Simulation summary

PET-MAD-S 1.6 (machine-learned potential) run on InSc3YN5 in R3m finished: volume = 12.2 Å^3/atom
GGA-PBE run on InGaCdO4 in R3m, on the lattice of InGaZnO4 (remark: without LO-TO splitting) finished: top zone-centre optical mode = 678 cm-1
PET-OMat-S (machine-learned potential) run on Al2CuNi in R3m (remark: without LO-TO splitting) finished: top zone-centre optical mode = 371 cm-1
GGA-PBE run on SnSi4C5 in P3m1, ε_[1-100] = -2%, uniaxial finished: average transverse strain = 0.331 %
PET-OMAD-S (machine-learned potential) run on AlGa4P2As3 in R3m, +0.5% (0001) biaxial strain finished: energy difference ΔE with respect to the unstrained lattice = 0.531 meV/atom, mean in-plane normal stress in the tension-positive convention = 0.777 GPa
optB88-vdW run on CoIrGe in P6_3/mmc, pressure: 3 GPa finished: DOS near EF (about ±0.2 eV) = 0.685 states/eV per atom
GGA-PBE run on Al2GaAsSb2 in P3m1 finished: a = 4.288 Å, c lattice constant = 10.50 Å, D_calc = 4.390 g cm⁻³, mean distance to the closest neighbouring atom = 2.587 Å
PET-OMat-S (machine-learned potential) run on In3Ag2 in C2/m (remark: doubtful: it relaxed to a cell whose proportions differ from the given one's by over 8%) finished: volume = 22.9 Å^3/atom
HSE06 hybrid DFT run on wurtzite AlN in P63mc, -1.6% biaxial strain in the (10-10) plane finished: computed minimum vertical band gap = 5.675 eV [experimental value: unstrained AlN (wurtzite, P63mc): band gap = 6.2 eV (298 K)]
PET-MAD-S 1.6+D3(BJ) (machine-learned potential) run on ZnMgH2F2 in Cmmm finished: softest optical mode frequency at q = 0 (negative if unstable) = 90.21 cm-1
DFT-LDA run on gallium monophosphide (GaP) in R-3m, pressure: 8 GPa finished: hole effective mass mh* harmonically averaged over directions = 0.240 m_e [experimental value: GaP (F-43m) at ambient pressure: hole mass = 0.67 m_e (300 K)]
SCAN run on SnTi2PbO6 in P4/mmm (remark: doubtful) finished: conduction-band effective mass = 0.70 m_e
PBE+D3(BJ) run on alpha-quartz SiO2 in P3121, +1.5% biaxial strain in the (0001) plane (remark: doubtful) finished: hole effective mass mh* harmonically averaged over directions = 2.968 m_e
BLYP run on Zr3Si3N8 in P-6 finished: computed minimum vertical band gap = 2.232 eV
GGA-PBEsol run on GaInLa2O6 in R3 finished: shear modulus (VRH average) = 35.23 GPa, VRH Young's modulus = 97.30 GPa, C11 = 220.6 GPa, C12 = 140.6 GPa, C13 = 92.78 GPa
GGA-PBEsol run on TeMoO6 in P4mm finished: C33 = 369.4 GPa, C44 = 63.80 GPa, Voigt-Reuss-Hill Poisson ratio ν_VRH = 0.247, speed of sound (longitudinal, polycrystalline) = 8.206 km s⁻¹, polycrystalline transverse sound velocity = 4.756 km s⁻¹, Debye temperature from elastic constants = 657.3 K
r2SCAN meta-GGA run on β-trimagnesium diarsenide in P-3m1 finished: volume = 21.2 Å^3/atom [experimental value: Mg3As2 (Pn-3m): volume = 22.70 Å³/atom (diffraction)]
LAK run on AuCu3-type Ga3Sc finished: DOS near EF (about ±0.2 eV) = 0.418 states/eV per atom
GGA-PBE run on Li2Zn in I4/mmm finished: D_calc = 2.664 g cm⁻³, a = 2.809 Å, c lattice constant = 12.52 Å, average distance from the Li site to its 12 nearest neighbors = 2.891 Å
WC run on rock salt yttrium monotelluride finished: computed energy band gap = 0.00 eV [experimental value: band gap = 0 eV (a metal, no gap)]
GGA-PBEsol run on NbV2N3 in P-3m1, at the lattice parameters of Ti2NbN3 finished: mean distance to the closest neighbouring atom = 2.114 Å, average distance from the V site to its 6 nearest neighbors = 2.096 Å
GGA-PBE run on HoMn6Ge6 in P6/mmm finished: formation energy per atom = -0.31 eV per atom
MACE-MPA-0 (machine-learned potential) run on Ge5Si7 in Cm finished: bulk modulus K = 79 GPa
GGA-PBEsol run on rock-salt PbTe in Fm-3m, +0.5% biaxial strain in the (001) plane finished: energy difference ΔE with respect to the unstrained lattice = 0.645 meV/atom, mean in-plane normal stress in the tension-positive convention = 0.627 GPa
HSE06@PBE run on tetragonal potassium metaniobate finished: computed minimum vertical band gap = 4.293 eV
r2SCAN meta-GGA run on Al3GaIn2N3As3 in Cm finished: D_calc = 4.978 g cm⁻³, mean distance to the closest neighbouring atom = 2.081 Å, a = 6.412 Å, lattice parameter b = 11.13 Å, c lattice constant = 6.411 Å, lattice angle β of the conventional cell = 109.4 deg
r2SCAN+D3(BJ) run on NbW2MoSe8 in Pmm2, -1.5% biaxial strain in the (010) plane finished: volume = 20.3 Å^3/atom
MACE-MPA-0+D3(BJ) (machine-learned potential) run on Bi2GaLaO6 in R3 finished: C44 = 38.06 GPa, Voigt-Reuss-Hill Poisson ratio ν_VRH = 0.355, speed of sound (longitudinal, polycrystalline) = 4.355 km s⁻¹, polycrystalline transverse sound velocity = 2.063 km s⁻¹, Debye temperature from elastic constants = 281.0 K
GGA-PBEsol run on Co3Fe in Pm-3m finished: DOS near EF (about ±0.2 eV) = 1.026 states/eV per atom, average electron speed at the Fermi level = 3.461 10⁵ m/s, largest on-site spin moment = 2.578 μ_B
MACE-MPA-0+D3(BJ) (machine-learned potential) run on SnSiO4 in P-3m1 finished: shear modulus (VRH average) = 11.49 GPa, VRH Young's modulus = 33.09 GPa, C11 = 116.3 GPa, C12 = 65.14 GPa, C13 = 72.25 GPa, C33 = 213.0 GPa
GGA-PBEsol run on w-boron nitride in P6_3mc, +0.8% (11-20) biaxial strain finished: a = 2.557 Å, c lattice constant = 4.239 Å, D_calc = 3.451 g cm⁻³, mean distance to the closest neighbouring atom = 1.563 Å, smallest first-neighbour distance of nitrogen = 1.563 Å, longest N–neighbour distance in the first coordination sphere = 1.588 Å [experimental value: unstrained BN (w-BN, P63mc): a = 2.55, c = 4.213 Å (298 K, X-ray structural analysis); unstrained BN (wurtzite, P63mc): density = 3.49 g/cm³ (calculated from X-ray data)]
GGA-PBE run on TaZrTi2Si4 in Pmmm (remark: doubtful: it includes the strain energy of another functional's geometry) finished: formation energy per atom = -0.43 eV per atom